{"compound": "zinc germanium nitride", "space_group": "P3m1, no. 156", "expt.": "ZnGeN2 (Pna21): band gap = 3.3 eV (approximate value)", "method": "PBE0", "computed largest eigenvalue gap in the neighborhood of the Fermi level [eV]": 1.265, "computed gap between the highest occupied and lowest unoccupied levels [eV]": 1.265}
{"compound": "ordered Sn0.2Si0.8C", "space_group": "P3m1, no. 156", "system": "aluminum incorporated on the tin sublattice, site fraction 1/4", "method": "GFN1-xTB (tight binding)", "computed largest eigenvalue gap in the neighborhood of the Fermi level [eV]": 1.777, "computed gap between the highest occupied and lowest unoccupied levels [eV]": 0.000}
{"compound": "AlBN2", "space_group": "R3m, no. 160", "system": "germanium incorporated on the aluminum sublattice, site fraction 1/7", "method": "LDA", "computed largest eigenvalue gap in the neighborhood of the Fermi level [eV]": 3.029, "computed gap between the highest occupied and lowest unoccupied levels [eV]": 0.000}
{"compound": "GeSiN2O", "space_group": "P21, no. 4", "method": "PBEsol0", "computed largest eigenvalue gap in the neighborhood of the Fermi level [eV]": 6.079, "computed gap between the highest occupied and lowest unoccupied levels [eV]": 6.079}
{"compound": "ordered Ge2.5Si0.5N4", "space_group": "Pm, no. 6", "system": "neutral germanium vacancy (site 4 of 5), supercell of 28 atoms", "method": "LDA", "computed largest eigenvalue gap in the neighborhood of the Fermi level [eV]": 1.755, "computed gap between the highest occupied and lowest unoccupied levels [eV]": 0.000}
{"compound": "AgBS2", "space_group": "I-42d, no. 122", "system": "lead incorporated on the silver sublattice, x_Pb = 25%", "method": "PBE", "computed largest eigenvalue gap in the neighborhood of the Fermi level [eV]": 1.003, "computed gap between the highest occupied and lowest unoccupied levels [eV]": 0.000}
{"compound": "Sc6InN7", "space_group": "C2/m", "method": "PW91", "computed largest eigenvalue gap in the neighborhood of the Fermi level [eV]": 0.505, "computed gap between the highest occupied and lowest unoccupied levels [eV]": 0.505}
{"compound": "Si", "space_group": "I-43m", "system": "neutral Si vacancy (site 4 of 4), 46-atom cell", "expt.": "undoped Si (diamond, Fd-3m): band gap = 1.11 eV (298 K)", "method": "HSE06@PBE", "computed largest eigenvalue gap in the neighborhood of the Fermi level [eV]": 0.918, "computed gap between the highest occupied and lowest unoccupied levels [eV]": 0.918}
{"compound": "ordered Cd0.25Zn0.75O", "space_group": "P3m1, no. 156", "system": "neutral zinc on the cadmium site (site 2 of 2), supercell of 48 atoms", "expt.": "Cd0.25Zn0.75O (alloy, P63mc): band gap = 2.46 eV (film, near-band-edge luminescence)", "method": "HSE03", "computed largest eigenvalue gap in the neighborhood of the Fermi level [eV]": 1.470, "computed gap between the highest occupied and lowest unoccupied levels [eV]": 1.470}
{"compound": "silicon dioxide", "space_group": "P6322, no. 182", "system": "silver incorporated on the silicon sublattice, site fraction 1/12", "expt.": "undoped SiO2 (amorphous, fused silica): band gap = 9.0 eV (298 K)", "method": "PBEsol+D3", "remark": "doubtful: the cell's symmetry or starting geometry may have kept it from a lower structure", "computed largest eigenvalue gap in the neighborhood of the Fermi level [eV]": 4.914, "computed gap between the highest occupied and lowest unoccupied levels [eV]": 0.378}
{"compound": "Ge3Si3N8", "space_group": "P-6", "method": "LDA", "computed largest eigenvalue gap in the neighborhood of the Fermi level [eV]": 2.989, "computed gap between the highest occupied and lowest unoccupied levels [eV]": 2.989}
{"compound": "SnGeSiN4", "space_group": "Pm, no. 6", "system": "gallium incorporated on the tin sublattice (site 1 of 2), site fraction 1/4", "method": "mBJ", "computed largest eigenvalue gap in the neighborhood of the Fermi level [eV]": 2.258, "computed gap between the highest occupied and lowest unoccupied levels [eV]": 0.000}
{"compound": "ordered Ga0.625Al0.375N", "space_group": "P3m1, no. 156", "system": "mercury incorporated on the gallium sublattice (site 2 of 5), site fraction 1/15", "method": "B3LYP", "remark": "doubtful: the moment doesn't fit the electron count, so bands are partly filled on this k-mesh", "computed largest eigenvalue gap in the neighborhood of the Fermi level [eV]": 2.254, "computed gap between the highest occupied and lowest unoccupied levels [eV]": 0.000, "net spin magnetic moment per cell [Bohr magnetons]": 0.556, "largest local magnetic moment (spin contribution) [Bohr magnetons]": 0.141}
{"compound": "GaAl3N4", "space_group": "Cm", "expt.": "Al0.75Ga0.25N (alloy, wurtzite, P63mc): band gap = 5.25 eV (film, 300 K, deep-UV photoluminescence)", "method": "r2SCAN", "computed largest eigenvalue gap in the neighborhood of the Fermi level [eV]": 3.894, "computed gap between the highest occupied and lowest unoccupied levels [eV]": 3.894}
{"compound": "As2Sb2Se3Te3", "space_group": "Cm, no. 8", "system": "neutral tellurium vacancy (site 2 of 3), supercell of 30 atoms", "method": "PBE0@PBE", "computed largest eigenvalue gap in the neighborhood of the Fermi level [eV]": 0.864, "computed gap between the highest occupied and lowest unoccupied levels [eV]": 0.864}
{"compound": "Sc2ZnSnO6", "space_group": "R3, no. 146", "system": "nitrogen incorporated on the oxygen sublattice (site 2 of 2), x_N = 16.7%", "method": "PBE", "computed largest eigenvalue gap in the neighborhood of the Fermi level [eV]": 1.835, "computed gap between the highest occupied and lowest unoccupied levels [eV]": 0.495}